{"formula": "Ge3Si5", "sg": "Cm", "case": "-0.75% uniaxial strain along [100]", "xc": "Tersoff (force field)", "ΔE vs. the undeformed cell [meV per atom]": 0.590, "axial stress under uniaxial loading (tensile positive) [GPa]": -1.203}
{"formula": "Ge₂Li₃", "sg": "P4/mbm", "xc": "DFT (PBEsol)", "remark": "doubtful", "N(E) within ~0.2 eV of EF [states/eV per atom]": 0.277}
{"formula": "GeSi₃", "sg": "R3m", "case": "at 0.5 GPa", "experiment": "Si0.75Ge0.25 (diamond-type random alloy, Fd-3m): highest zone-centre phonon 502 cm⁻¹ (film, 300 K, Raman scattering)", "xc": "DFT (PBE)", "remark": "without LO-TO splitting", "highest-frequency Γ mode without LO–TO splitting [1/cm]": 485}
{"formula": "In₂SSe", "sg": "P-3m1", "case": "(0001)-plane biaxial strain: -4.5%, cell clamped out of plane", "xc": "PBE+D3(BJ)", "remark": "without LO-TO splitting", "highest-frequency Γ mode without LO–TO splitting [1/cm]": 306}